Calculated properties

## YCu3Se3 (space group R-3)
HSE06 results
calculated lowest direct band-gap energy E_dir: 2.191 eV
observed: YCu3Se3 (trigonal, P-3): band gap = 0.88 eV (thermal gap from conductivity)

## trigonal GeSi2 (space group P3m1, #156)
LDA results
remark: doubtful: the gap is so narrow that the bands may be crossed or inverted
calculated lowest direct band-gap energy E_dir: 0.470 eV

## tetragonal ZrAl2SrO6 (space group P4/mmm, #123), at 2 gigapascals
PBE results
calculated lowest direct band-gap energy E_dir: 2.367 eV

## monoclinic HZO (space group P2_1/m, #11), +2% (001) biaxial strain
PBEsol results
calculated lowest direct band-gap energy E_dir: 4.251 eV

## demicheleite-(Br) (bismuth sulfide bromide), +2% (010) biaxial strain
HSE06@PBE results
calculated lowest direct band-gap energy E_dir: 2.839 eV
observed: BiSBr (Pnma): smallest direct gap = 2.03 eV (film, photothermal deflection spectroscopy)

## orthorhombic NbPb2ScO6 (space group Amm2, #38), +2% (001) biaxial strain
PBEsol results
calculated lowest direct band-gap energy E_dir: 2.664 eV
observed: unstrained NbPb2ScO6 (alloy, Pm-3m): band gap = 3.2 eV (optical absorption edge)

## YTaBr7F (space group P1)
optB88-vdW results
calculated lowest direct band-gap energy E_dir: 1.449 eV

## rhombohedral Ba2STe (space group R-3m, #166), +0.75% (0001) biaxial strain
PBEsol+D3 results
calculated lowest direct band-gap energy E_dir: 1.730 eV

## trigonal Al2InScAs4 (space group P3m1, #156), +1.5% biaxial (0001) strain at constant perpendicular cell length
LDA results
calculated lowest direct band-gap energy E_dir: 0.848 eV

## cubic Ba2MgTeO6 (space group Fm-3m, #225)
HSE06 results
calculated lowest direct band-gap energy E_dir: 3.526 eV

## orthorhombic Al4P3Sb (space group Amm2, #38)
B3PW91 results
calculated lowest direct band-gap energy E_dir: 1.609 eV

## stishovite (silicon dioxide) (space group P4_2/mnm, #136), -2.4% axial strain in the [110] direction
WC results
calculated lowest direct band-gap energy E_dir: 5.520 eV
observed: unstrained SiO2 (P42/mnm): optical gap = 8.75 eV (single crystal, 290 K, optical absorption threshold)

## rock-salt potassium iodide
r2SCAN results
calculated lowest direct band-gap energy E_dir: 4.576 eV
observed: band gap = 6.2 eV (rocksalt)

## beta-lithium orthovanadate
r2SCANh results
calculated lowest direct band-gap energy E_dir: 5.269 eV
observed: optical gap = 3.87 eV (single crystal, UV-visible transmission edge)

## CdS (space group P63mc), on the lattice of CdSe
HSE06@PBE results
calculated lowest direct band-gap energy E_dir: 1.612 eV
observed: unstrained CdS (greenockite, P63mc): band gap = 2.4 eV

## monoclinic InAlSc8N10 (space group P2/m, #10)
PBE results
calculated lowest direct band-gap energy E_dir: 0.410 eV